Computed values

According to SOGGA, Mn₂CoZn (F4̄3m, No. 216) (remark: not the ground state) has an atomic volume of 12 Å³/atom.
At the r²SCAN+D3(BJ) level, PbP (R3̄m, No. 166) shows an atomic volume of 29 Å³/atom.
According to r2SCAN, Ni6In (R-3) has an atomic volume of 12 Å³/atom.
At the rev-vdW-DF2 level, In₂ZrCl₆ (P3̄m1, No. 164) shows an atomic volume of 27 Å³/atom.
According to MACE-MPA-0 (machine-learned potential), Al₇As₄Sb₃ (R3, No. 146) (uniaxial [0001] strain of +0.8%) has an atomic volume of 26 Å³/atom.
According to PBEsol, Au₂InSn (Pm, No. 6) (Pm-ordered, unlike-pair fraction 100%) has an atomic volume of 22 Å³/atom.
At the HSE06 level, Ti3Zr3VBi2 (P-62m) shows an atomic volume of 21 Å³/atom.
At the r2SCAN level, Nb₂IrGa₃ (R3̄m, No. 166) shows an atomic volume of 15 Å³/atom.
According to SevenNet-l3i5+D3(BJ) (machine-learned potential), C₂Cl₄N₃P (Cmcm, No. 63) (under an applied pressure of 1.5 GPa) has an atomic volume of 18 Å³/atom.
At the PBEsol level, titanium(III) sulfide (R3̄, No. 148) (uniaxial [112̄0] strain of -1.5%) shows an atomic volume of 17 Å³/atom.
According to PET-OMat-S (machine-learned potential), MgZnPb (P6₃/mmc, No. 194) has an atomic volume of 23 Å³/atom.
At the vdW-DF level, PbHgS2 (R-3m) (at 1.5 GPa) shows an atomic volume of 25 Å³/atom.
According to HSE06, sodium cyanide (Cc, No. 9) (under an applied pressure of 0.5 GPa) has an atomic volume of 16 Å³/atom.
At the r2SCAN level, HfZrTi₆Mn₄ (I4/mmm, No. 139) (under an applied pressure of 10 GPa) shows an atomic volume of 14 Å³/atom.
According to PET-MAD-S 1.6+D3(BJ) (machine-learned potential), C₈H₇ClO₂Ru (P1̄, No. 2) (+1% biaxial strain parallel to (001)) has an atomic volume of 12 Å³/atom.
At the r2SCAN level, Nb₄Co₃Ni₃Ti₂ (Pm, No. 6) shows an atomic volume of 14 Å³/atom.
At the HSE06 level, AgPbSeF (P4/nmm, No. 129) (-1% biaxial strain parallel to (001)) shows an atomic volume of 20 Å³/atom.
According to PBEsol, CoPd₅ (R32, No. 155) (-3% biaxial strain parallel to (0001)) has an atomic volume of 14 Å³/atom.
At the LDA level, tricalcium silicate (I4/mcm, No. 140) shows an atomic volume of 11 Å³/atom. As measured, Ca3SiO5 (Cm) has a volume of 13.36 Å³/atom (diffraction).
At the MACE-MPA-0+D3(BJ) (machine-learned potential) level, C₁₆H₄F₁₀N₄ (P1̄, No. 2) shows an atomic volume of 11 Å³/atom. As measured, C16H4F10N4 (P-1) has a volume of 10.82 Å³/atom (100 K, diffraction).
According to PET-OMat-S (machine-learned potential), Zn₂SbTi₃O₈ (R3̄m, No. 166) has an atomic volume of 12 Å³/atom.
According to r²SCAN+rVV10, TaMnSe₅ (P2₁/m, No. 11) (ferromagnetic order) has an atomic volume of 22 Å³/atom.
At the HSE06 level, Zr₂Au₄Cd₃ (C2/m, No. 12) shows an atomic volume of 19 Å³/atom.
According to r2SCAN, SnGe3Te4 (Pmmm) has an atomic volume of 28 Å³/atom.
At the HSE06+D3 level, C₆FI₂N₃O₆ (C2, No. 5) (uniaxial [001] strain of -2%) shows an atomic volume of 17 Å³/atom.
According to LDA, InAlAs₂ (P3m1, No. 156) has an atomic volume of 25 Å³/atom.
According to CHGNet 0.3.0 (machine-learned potential), Co6TiSi4 (P-6m2) has an atomic volume of 12 Å³/atom.
According to SCAN, Zr3TiS (Pm-3m) has an atomic volume of 22 Å³/atom.
According to MACE-MPA-0 (machine-learned potential), OsBi6O12 (R-3) (at 8 GPa) has an atomic volume of 14 Å³/atom.
At the HSE06 level, Y₂Ga₃ (Cmcm, No. 63) shows an atomic volume of 22 Å³/atom.
At the GFN1-xTB (tight binding) level, W₂Se (C2/m, No. 12) shows an atomic volume of 19 Å³/atom.
According to PBEsol, Mg₂CdHg₃O₆ (C2/m, No. 12) has an atomic volume of 14 Å³/atom.